Calculated properties

A15 IrCr3, Au(Ir) defect, 25% Au doping
functional: PBE
remark: doubtful
density of states N(E) averaged over approximately EF ± 0.4 eV: 1.365 states/eV per atom

ordered In0.5Al0.5P0.5As0.5 (space group R3m)
functional: PBE
volume per atom: 24.9 Å³ per atom

AlKGeO4 (space group P31c)
functional: mBJ
calculated largest gap near EF: 6.546 eV
calculated HOMO-LUMO energy gap ΔEHL: 6.546 eV

NiRhAs (space group P4/nmm), (100) surface, d_slab = 8.9 Å
functional: PBE
density of states N(E) averaged over approximately EF ± 0.2 eV: 0.531 states/eV per atom

ordered HgSe0.5Te0.5 (space group P3m1), (11-20) surface, d_slab = 4.6 Å
functional: PBE
ionization potential (IP): 5.36 eV

ordered Ba0.25Sr0.75SnO3 (space group Pmm2)
functional: AM05
conduction-band effective mass: 0.33 m0

AuLaSb2 (space group P4/nmm), (100) surface, d_slab = 4.4 Å
functional: PBEsol
remark: doubtful: it includes the strain energy of another functional's geometry
surface energy per unit area: 0.96 J m⁻²

HfZr2TiO8 (space group I-42m), neutral Zr vacancy, 24-atom cell
functional: LAK
calculated largest gap near EF: 2.858 eV
calculated HOMO-LUMO energy gap ΔEHL: 0.092 eV

3R-moly disulfide, atomically thin sheet, 2-layer slab
functional: r2SCAN+D3(BJ)
remark: doubtful
ionization potential (IP): 5.65 eV
experimental value: MoS2 (2H monolayer, P63/mmc): ionisation energy 6.02 eV (monolayer, UPS)

Al4NiCo2Rh (space group P4/mmm)
functional: PBE
net spin moment: 0.11 μB/atom

ordered InP0.25As0.75 (space group Pm)
functional: r2SCAN
vt (polycrystal): 2.360 km s⁻¹
ΘD (elastic): 258.7 K

KO3Br (space group R3m), (11-20) surface, d_slab = 8.9 Å
functional: HSEsol
electron affinity (EA): 2.03 eV

CuLiBr2 (space group Pmn2_1), (100) surface, d_slab = 4.0 Å
functional: PBEsol
electron affinity (EA): 2.80 eV

Y3In3AlGaN8 (space group Cm)
functional: PBEsol
remark: doubtful: it includes the strain energy of another functional's geometry
formation energy per atom: -0.73 eV atom⁻¹

Sc2CN (space group P4/mmm)
functional: PBE
ρ_calc: 3.967 g cm⁻³
average nearest-neighbour interatomic distance: 2.294 Å
avg. distance from N to its 6 NNs: 2.298 Å
avg. distance from C to its 6 NNs: 2.298 Å

lithium gallium diselenide (space group I-42d)
functional: LDA
remark: doubtful: it includes the strain energy of another functional's geometry
formation energy per atom: -0.89 eV atom⁻¹

Al3Ga3N5P (space group P3m1), neutral P(N) defect (site 1 of 5), supercell size: 36 atoms, reference: pure elements
functional: PBEsol
ΔEf: 2.76 eV

Al6GaAs7 (space group Cm), neutral V(As) defect (site 6 of 7), 42-atom simulation cell
functional: RPBE
maximum site-projected spin moment: 0.078 μB

MoP (space group P-6m2)
functional: PBEsol
volume per atom: 14.1 Å³ per atom
experimental value: volume 14.35 Å³/atom (diffraction)

ordered Sn0.5Ge0.5Te0.5Se0.5 (space group P1)
functional: WC
remark: doubtful: it includes the strain energy of another functional's geometry
formation energy per atom: -0.22 eV atom⁻¹

NbFeTe3 (space group P2_1/m)
functional: LDA
density of states N(E) averaged over approximately EF ± 0.2 eV: 0.509 states/eV per atom
electron spin polarization in an energy window around EF: 14.60 %
maximum site-projected spin moment: 1.832 μB

VGaGe2 (space group P3m1), (11-20) surface, d_slab = 6.2 Å
functional: PET-OMat-S (machine-learned potential)
remark: doubtful: the cell's symmetry or starting geometry may have kept it from a lower structure
surface energy per unit area: 0.66 J m⁻²

PtSnSe4 (space group P2_1/m)
functional: rev-vdW-DF2
cell length a: 8.390 Å
b lattice parameter: 3.833 Å
c-axis lattice parameter: 8.957 Å
ρ_calc: 7.337 g cm⁻³
average nearest-neighbour interatomic distance: 2.594 Å
interaxial angle β in the conventional cell: 98.26 degrees

ordered Zn0.5Cd0.5In2O4 (space group F-43m)
functional: r2SCAN
remark: doubtful: it includes the strain energy of another functional's geometry
formation energy per atom: -1.73 eV atom⁻¹